First-principles data

crystal & symmetry & case & functional & remark & result & measured \\
\hline
CaGaZr & P4/nmm & - & r2SCAN & - & e-ph resistivity at 300 K (I ∥ ab) 38.75 μΩ·cm; phonon-limited electrical resistivity ρ_c at 300 K 294.8 μΩ·cm; λ_ep 0.433; electronic mean free path ℓ at 300 K 3.994 nm & - \\
Ag2CuRbSeTe & Cm & - & MACE-MPA-0 (machine-learned potential) & - & G_H 6.26 GPa; VRH Young's modulus 15.95 GPa; highest Γ-point phonon frequency of the simulation cell 286.1 cm^-1; RbCu3TeSe–RbAg3TeSe mixing energy (P3m1 endmembers as reference) -0.397 meV/atom; Hill-averaged Poisson ratio 0.275; v_L (polycrystal) 2.069 km s⁻¹ & - \\
Nb2TaTi & F-43m & in the unit cell of TiTaW2 & HISS+SOC & - & computed electronic band gap 0.00 eV & - \\
ordered Sn0.5Ge0.5O2 & Cmmm & biaxially strained by +1.5% in the (001) plane & GW (G0W0@HSE06) & - & computed electronic band gap 3.47 eV & - \\
Hf2Si & I4/mcm & uniaxial strain ∥ [110]: +1% & HSE06 & - & lowest optical phonon frequency at Γ (imaginary shown as negative) 102.1 cm^-1 & - \\
CaSnTe2 & P4/mmm & biaxially strained by -1.5% in the (001) plane & HSE06 & doubtful & computed direct gap E_g,dir 0.524 eV & - \\
BeO2 & Pa-3 & biaxially strained by -1% in the (001) plane & r2SCAN & - & D_calc 3.523 g/cm^3; average distance from each atom to its closest neighbor 1.568 angstrom; shortest Be–X distance (X in the first shell) 1.796 angstrom; maximum first-shell bond length around beryllium 1.838 angstrom; strain perpendicular to the (001) plane 0.902 % & - \\
Ca2Cd2AsS2Cl & Imm2 & on the lattice of Ca2Mg2AsS2Cl & HSE06 & - & computed electronic band gap 1.65 eV & - \\
Co3NiRh2Ti2 & Fmmm & [001] axis strained by +2.4%, remaining dimensions unchanged & PBEsol & - & average DOS within approximately ±0.2 eV of the Fermi level 1.183 states/eV per atom; strain energy 7.487 meV/atom; σ_uniaxial (tensile > 0) 7.899 GPa & - \\
AlKO4Zn2 & I-42m & - & HSE06 & - & computed direct gap E_g,dir 3.892 eV; hole effective mass m_h* harmonically averaged over directions 2.647 m0 & - \\
Ag3FO4S & P-43m & - & BLYP & - & enthalpy of formation -0.86 eV/atom & - \\
monoclinic O3Y2 & - & - & EV93 & - & relative permittivity ε_r (electronic contribution, averaged over directions) 4.214; n_∞ (orientational average) 2.053 & refractive index 1.97 (B-type, at 589 nm, only one index listed); O3Y2 (Ia-3): electronic permittivity 3.7 (square of refractive index) \\
PdNi2In & P4/mmm & - & r2SCAN+rVV10 & - & volume 13.7 Å^3/atom & - \\
InPdPt & C2/m & - & HSE06 & - & enthalpy of formation -0.65 eV/atom & - \\
Au2GaY2 & Cmmm & - & r2SCAN+SOC & - & enthalpy of formation -0.86 eV/atom & - \\
SnSiGe2 & R3m & +3% biaxial strain in the (0001) plane, other dimensions held & PBEsol & - & average DOS within approximately ±0.2 eV of the Fermi level 0.064 states/eV per atom; strain energy 19.59 meV/atom; mean in-plane stress (negative in compression) 4.066 GPa & - \\
O3SrTi & R-3 & - & PBEsol+DMFT & - & computed electronic band gap 4.89 eV & O3SrTi (perovskite, Pm-3m): band gap 3.25 eV (ellipsometry) \\
Cs2CaTe2 & Ibam & - & HSE06 & - & computed electronic band gap 2.93 eV & - \\
N4TaW3 & Amm2 & - & PBEsol & - & elastic Debye temperature θ_D 536.7 K & - \\
P2PbZn & P-4m2 & - & PBEsol & without LO-TO splitting & highest phonon wavenumber at q = 0 (without LO–TO splitting) 313 cm^-1 & - \\
Ag2MgNi3 & P-3m1 & - & HSE06 & - & average DOS within approximately ±0.2 eV of the Fermi level 0.243 states/eV per atom; G_H 38.64 GPa; VRH Young's modulus 104.8 GPa; elastic stiffness constant C11 209.6 GPa; elastic stiffness constant C12 88.53 GPa; elastic stiffness constant C13 67.20 GPa & - \\
S4TaW & P1 & - & HSE06+D3(BJ) & - & average DOS within approximately ±0.4 eV of the Fermi level 0.298 states/eV per atom & - \\
Cd6MgTe7 & R3m & - & SOGGA11 & - & volume 38.2 Å^3/atom & - \\
Ta5W & C2/m & - & PET-MAD-S 1.6 (machine-learned potential) & - & lowest optical phonon frequency at Γ (imaginary shown as negative) 90.24 cm^-1 & - \\
AlIn2P2Sb & P-3m1 & - & MS0 & - & enthalpy of formation -0.06 eV/atom & - \\
pyrochlore Ge2In2O7 & - & - & vdW-DF2 & - & volume 11.6 Å^3/atom & Ge2In2O7 (C2/m): volume 12.73 Å³/atom (300 K, diffraction) \\
Au2Bi2Sn & P21/m & - & HISS & - & computed electronic band gap 0.00 eV & - \\
CGa2Mn2Y & P4/mmm & uniaxial strain ∥ [100]: -2% & HSE06 & - & total magnetic moment per atom 0.96 μ_B/atom & - \\
Ag2ScTi & Pmma & - & SevenNet-l3i5 (machine-learned potential) & doubtful: it relaxed to a cell whose proportions differ from the given one's by over 8% & volume 19.0 Å^3/atom & - \\
AlF5Mn & Immm & +2.4% biaxial strain in (100), no Poisson relaxation & CHGNet 0.3.0 (machine-learned potential) & - & strain energy 8.784 meV/atom; mean in-plane stress (negative in compression) 4.486 GPa & - \\
Cu3Ru & Pm-3m & - & SevenNet-0 (machine-learned potential) & - & enthalpy of formation 0.27 eV/atom & - \\
F6FeLi & P312 & - & PBEsol & - & elastic stiffness constant C44 11.08 GPa; Hill-averaged Poisson ratio 0.276; v_L (polycrystal) 3.815 km s⁻¹; polycrystalline transverse sound velocity 2.123 km s⁻¹; elastic Debye temperature θ_D 314.3 K & - \\